| Crystal | Space group | Case | lab value | Theory | Result |
|---|---|---|---|---|---|
| HfZr$_2$WC$_4$ | No. 8 | uniaxial strain ∥ [001]: +1% | - | GGA-PBEsol | atomic volume 11.9 Å³/atom |
| Cd$_4$SnSiO$_8$ | No. 82 | uniaxial strain ∥ [001]: -0.75% | - | r²SCAN | calculated E$_g$ 1.50 eV |
| MoSeTe | - | sheet, +1.2% uniaxial strain in its plane, at right angles to a shortest lattice vector | - | HSE06@PBE | calculated lowest direct bandgap 1.554 eV |
| ReO$_3$ | No. 182 | (0001) plane strained biaxially by +1.5% | - | GGA-PBEsol | density of states N(E) averaged over approximately E$_F$ ± 0.2 eV 0.214 states/eV per atom; strain energy per atom 4.779 meV/atom; average in-plane normal stress (+ tensile, − compressive) 4.505 GPa |
| Ni2InBi | Pmm2 | at 4 GPa | - | GGA-PBE | density of states N(E) averaged over approximately E$_F$ ± 0.2 eV 0.413 states/eV per atom; mean Fermi velocity ⟨v$_F$⟩ 5.378 10⁵ m/s |
| Zn4Ta2O9 | P-3c1 | -0.5% biaxial strain in the (0001) plane | - | r²SCAN | ε$_⊥$ (normal to the (0001) plane) 0.381 % |
| Cs$_3$CuS | No. 194 | - | - | r²SCAN | heat of formation -0.40 eV per atom |
| Ge$_2$Ga$_2$Te$_5$ | No. 164 | keeping the Ge$_2$Sb$_2$Te$_5$ lattice | - | rVV10 | average nearest-neighbour interatomic distance 2.936 angstrom; mean Ga-site bond distance (CN = 6) 3.057 angstrom |
| ZrSe2 | P21/c | - | - | rVV10 | atomic volume 24.3 Å³/atom |
| Pb2ZrTiO6 | Amm2 | - | - | GGA-PBEsol | atomic volume 13.5 Å³/atom |
| alpha-V2O5 | Pmmn | - | a = 11.51, c = 4.37 Å (single crystal, on the paper's own axes), density = 3.36 g/cm³ (orthorhombic) | r²SCAN | lattice parameter a 3.550 angstrom; b 11.59 angstrom; c lattice constant 4.271 angstrom; volumetric mass density 3.438 g/cm^3; average nearest-neighbour interatomic distance 1.697 angstrom; shortest O–neighbor distance in the first coordination shell 1.590 angstrom |
| LaPb$_2$TaO$_6$ | No. 148 | - | - | SevenNet-l3i5+D3(BJ) (machine-learned potential) | C$_{44}$ 41.88 GPa; isotropic Poisson ratio (VRH) 0.346; longitudinal sound speed in the polycrystalline material 4.075 km s⁻¹; v$_t$ (polycrystal) 1.979 km s⁻¹; elastic Debye temperature θ$_D$ 265.4 K |
| CoMg$_2$ | No. 164 | keeping the CoAl$_2$ lattice | - | GGA-PBE | average nearest-neighbour interatomic distance 2.469 angstrom; mean Mg-site bond distance (CN = 3) 2.469 angstrom |
| Ga$_3$Al$_3$NAs$_5$ | No. 6 | +2.4% strain along [001], no Poisson relaxation | - | GGA-PBEsol | density of states N(E) averaged over approximately E$_F$ ± 0.4 eV 0.040 states/eV per atom; strain energy per atom 5.533 meV/atom; uniaxial normal stress (compression negative) 3.571 GPa |
| ferroelectric CsH$_2$PO$_4$ | - | (001) plane strained biaxially by -0.8% | unstrained CsH2PO4 (P21): volume = 14.64 Å³/atom (diffraction) | PET-OMat-S (machine-learned potential) | atomic volume 15.4 Å³/atom |
| Mn$_6$PtNi$_5$ | No. 10 | - | - | GGA-PBE | shortest Pt–neighbor distance in the first coordination shell 2.641 angstrom; longest Pt bond length in the first coordination shell 3.042 angstrom |
| MgZn$_3$O$_4$ | No. 156 | uniaxial strain ∥ [1$\bar{1}$00]: +1.6% | - | DFT-LDA | harmonic mean of the directional hole effective masses 0.658 m_0; strain energy per atom 1.106 meV/atom; uniaxial normal stress (compression negative) 2.050 GPa |
| CaCdMo$_2$O$_8$ | No. 82 | (100) plane strained biaxially by +1% | - | GGA-PBEsol | atomic volume 12.6 Å³/atom |
| MgAu$_4$Sn | No. 216 | - | - | GGA-PBE | calculated E$_g$ 0.00 eV |
| Ti$_2$ZrN$_3$ | No. 139 | - | - | GGA-PBEsol | atomic volume 10.3 Å³/atom |
| YAgCr$_2$O$_6$ | No. 31 | - | - | PBE+U | lattice parameter a 7.571 angstrom; b 5.534 angstrom; c lattice constant 5.338 angstrom |
| Ta$_3$NbIr$_8$ | No. 156 | keeping the Ta$_3$NbCo$_8$ lattice | - | DFT-LDA | calculated E$_g$ 0.00 eV |
| CaMg$_2$AsBi | No. 156 | - | - | GGA-PBEsol | atomic volume 26.1 Å³/atom |
| In$_2$BAlN$_4$ | No. 6 | - | - | HSE | calculated E$_g$ 1.59 eV |